According to r2SCAN-L, KAg2SbSe4 (I-42m) (+1% biaxial strain in the (100) plane, other dimensions held) has a computed band gap of 0.26 eV.
At the r2SCAN+rVV10 level, La2NiAg (No. 160) shows a computed band gap of 0.00 eV.
At the LMBJ level, KNaTa2O6 (No. 225) shows a computed band gap of 3.87 eV.
At the r2SCAN+rVV10+SOC level, SnCd4Se5 (No. 82) (under biaxial strain of +3% in the (001) plane) shows a computed band gap of 1.51 eV.
According to r2SCAN, CsNa2Au3Br6 (No. 12) has a computed band gap of 3.27 eV.
At the LAK level, Ti4AuCu (P4/mmm) shows a computed band gap of 0.00 eV.
At the MGGAC level, Ge2BiSbSe5 (No. 8) (uniaxial [100] strain of +1%) shows a computed band gap of 0.50 eV.
According to HSE06, SnSiO4 (No. 82) has a computed band gap of 5.24 eV.
At the r2SCAN+SOC level, Cd2Zn3S2Te3 (No. 160) shows a computed band gap of 0.23 eV.
In experiments on SiC (4H, P63mc), the band gap is 3.2 eV (298 K). According to GFN1-xTB (tight binding), carborundum (No. 136) has a computed band gap of 3.01 eV.
According to HSE06, YHfIn2 (No. 123) has a computed band gap of 0.00 eV.
At the BEEF-vdW level, La2AlTe (No. 63) (at the lattice parameters of La2InTe) shows a computed band gap of 0.00 eV.
At the HSE06 level, Cu2P (Fm-3m) shows a computed band gap of 0.00 eV.
At the HSEsol+SOC level, Mg6Al2N (No. 225) shows a computed band gap of 0.00 eV.
According to HSE06, TiZrNi2 (No. 38) has a computed band gap of 0.00 eV.
In the lab, unstrained B (phase not stated) shows a band gap of 1.55 eV (298 K). According to HSE06, α-B (R-3m) (+2.25% uniaxial strain along [11-20], other dimensions held) has a computed band gap of 2.25 eV.
At the PBE0 level, GeSiC2 (No. 115) (under biaxial strain of -1.2% in the (001) plane) shows a computed band gap of 3.05 eV.
According to r2SCAN+D3(BJ)+SOC, Zr4ZnSnC2 (No. 187) has a computed band gap of 0.00 eV.
Measurements on SrPbO3 (Pnma) find a band gap of 1.76 eV (optical). At the HSE06 level, orthorhombic strontium metaplumbate shows a computed band gap of 1.40 eV.
Experiment gives unstrained NiAl3 (Pnma) a band gap of 0 eV (metallic, no gap). At the HSE06 level, nickel trialuminide (No. 12) (uniaxial [100] strain of +2%, laterally clamped) (remark: doubtful: it relaxed to a cell whose proportions differ from the given one's by over 8%) shows a computed band gap of 0.00 eV.
According to HISS, MnBiSbO6 (No. 149) (remark: doubtful) has a computed band gap of 2.48 eV.
According to HSE06+D3(BJ), Sn2SiS2Se4 (P3m1) (on the lattice of Sn2GeS2Se4) has a computed band gap of 0.97 eV.
At the GW (G0W0 from HSE06) level, ZrPtS2Se2 (No. 12) shows a computed band gap of 1.23 eV.
At the PBEsol level, Rb2InSbTe4 (P2/m) (on the lattice of Rb2YSbTe4) shows a computed band gap of 0.31 eV.
According to HSE06, SnVAsO6 (No. 149) (remark: not the ground state; doubtful) has a computed band gap of 1.12 eV.
According to HISS+SOC, Ba4SeTe3 (No. 47) (at 1.5 GPa) has a computed band gap of 2.22 eV.
At the r2SCAN+rVV10 level, HfTiSe2Te2 (P3m1) (on the lattice of HfZrSe2Te2) (remark: doubtful: the gap is so narrow that the bands may be crossed or inverted) shows a computed band gap of 0.02 eV.
At the HSE06 level, Zn4Pd2GaAl (No. 187) shows a computed band gap of 0.00 eV.
According to LDA, TlSbF4 (C2) (+1% biaxial strain in the (001) plane) has a computed band gap of 4.10 eV.
According to HSE06, SrCu3 (No. 166) has a computed band gap of 0.00 eV.
According to DD-r2SCANH, SrTe3 (P4/mbm) (remark: doubtful: the cell's symmetry or starting geometry may have kept it from a lower structure) has a computed band gap of 1.15 eV.
According to RS-DDH, In2TeS4 (No. 12) has a computed band gap of 1.83 eV.